First-principles data

We ran LAK on SnSeS [No. 127] (in the PbSeS lattice) and found that its calculated electronic band gap is 0.00 eV. Measurements on SnSeS (alloy, P-3m1) find a band gap of 1.59 eV (nanostructure, diffuse reflectance).
When Ga5N3As2 [No. 8] is calculated with r2SCAN meta-GGA, the average first-shell bond length around the Ga site is 2.020 angstrom.
We ran MS1 on ytterbium oxide chloride (YbOCl) [No. 166] and found that its electron effective mass is 1.27 mₑ.
When C14H12N2O4 [P-1] (+1.6% biaxial strain in the (001) plane) is calculated with r2SCAN+D3(BJ), the strain energy per atom is 0.196 meV per atom and the mean biaxial stress (tension positive) is 0.152 GPa.
We ran LAK on H4FeNBr3 [No. 173] and found that its max. atomic spin moment ms is 3.584 μ_B.
We ran SevenNet-l3i5 (machine-learned potential) on Mn3Fe2Ni2 [No. 160] and found that its elastic modulus C44 is 21.38 GPa and its νH is 0.407.
When W4MoN5 [No. 187] ((11-20) in-plane biaxial strain of -1%) is calculated with PET-OMat-S (machine-learned potential), the mean atomic volume is 10.2 Å3/atom.
We ran r2SCAN meta-GGA on iron digermanide (FeGe2) [No. 12] and found that its density of states within about 0.2 eV of the Fermi energy is 0.326 states/eV per atom, its DOS spin polarization near EF is -6.53 % and its max. atomic spin moment ms is 1.409 μ_B. When FeGe2 (I4/mcm) is measured, the ordered moment is 1 μB (for Fe, 4.2 K, approximate).
When Nb3V5Ag [No. 44] is calculated with PET-OMat-S (machine-learned potential) (remark: without LO-TO splitting), the highest-frequency Γ mode without LO–TO splitting is 265 cm^-1.
When GeO [P4/nmm] is calculated with HSE06 hybrid DFT, the calculated electronic band gap is 2.65 eV.
We ran HSE06 hybrid DFT on CaNiO2 [No. 123] (P = 8 GPa) (remark: doubtful) and found that its calculated Eg (direct) is 2.546 eV and its max. atomic spin moment ms is 0.000 μ_B.
We ran r2SCAN meta-GGA on Sc3IrZn2 [No. 139] ((001) in-plane biaxial strain of -1%) and found that its lattice constant a is 4.601 angstrom, its lattice constant c is 19.92 angstrom, its volumetric mass density is 7.209 g/cc, its average nearest-neighbor distance ⟨dNN⟩ is 2.812 angstrom, its min. Ir–1NN distance is 2.791 angstrom and its maximum first-shell bond length around iridium is 2.842 angstrom.
We ran SevenNet-0 (machine-learned potential) on Ni3AuIn5Sn3 [Cm] and found that its heat of formation is -0.20 eV/atom.
We ran PBEsol+DMFT on C11b niobium disilicide [No. 139] (+4.5% shear deformation between [100] and [001]) and found that its largest lasting magnetic moment of any d shell in the paramagnetic regime is 0.065 μ_B, its largest unscreened (instantaneous) d-shell local moment is 1.721 μ_B and its quasiparticle mass renormalisation is 1.065.
We ran HSE06 hybrid DFT on Mg2Ge2NSb3 [No. 5] and found that its calculated Eg (direct) is 0.790 eV.
We ran DFT (PBEsol) on Cs3Rb2AuBiSb [No. 160] and found that its electron effective mass is 0.17 mₑ.